We ran PBEsol on intermetallic NbRuCoPt (space group Pmmm) (-1.5% biaxial strain in the (001) plane) and found that its volume per atom is 13 Å3/atom.
We ran r²SCAN on Al3B4N7 (space group R3m) (-1% uniaxial strain along [11-20]) and found that its volume per atom is 8 Å3/atom.
We ran vdW-DF-cx on ordered Zn0.5Cd0.5KF3 (space group P4/mmm) (at 3 GPa) and found that its volume per atom is 15 Å3/atom.
We ran PET-MAD-S 1.6 (machine-learned potential) on ZrSi2 (zirconium silicide) (space group Cmcm) (-1% biaxial strain in the (010) plane) and found that its volume per atom is 17 Å3/atom. Experiment gives unstrained ZrSi2 (Cmcm) a volume of 16.79 Å³/atom (diffraction).
We ran SCAN+rVV10 on CrB-type VB (space group Cmcm) (-0.75% uniaxial strain along [100]) and found that its volume per atom is 9 Å3/atom. Experimentally, unstrained VB (Cmcm) has a volume of 9.16 Å³/atom (295 K, diffraction).
When intermetallic MgSc2Ir (space group P4/mmm) (-0.5% biaxial strain in the (110) plane) is calculated with r²SCAN, the volume per atom is 20 Å3/atom.
We ran r²SCAN on stannite Cu2ZnGeS4 (space group I-42m) (+2% uniaxial strain along [001]) and found that its volume per atom is 19 Å3/atom.
When Zr5VC6 (zirconium vanadium carbide) (space group C2/m) is calculated with SevenNet-0 (machine-learned potential), the volume per atom is 13 Å3/atom.